Computed values

| Compound | Symmetry | Case | Method | Result | experimental value |
|---|---|---|---|---|---|
| rhombohedral SrGeN2 | R-3m | - | HSE06 with spin-orbit coupling | difference between the direct and fundamental band gaps (HSE06+SOC) 0.00 eV; Eg(HSE06) − Eg(HSE06+SOC) 0.00 eV | - |
| hexagonal AcCl3 | P63/m | compare: elements | LDA | volume in the local-density approximation 26.98 Å³/atom; LDA formation energy -2.756 eV/atom | volume = 28.74 Å³/atom (diffraction) |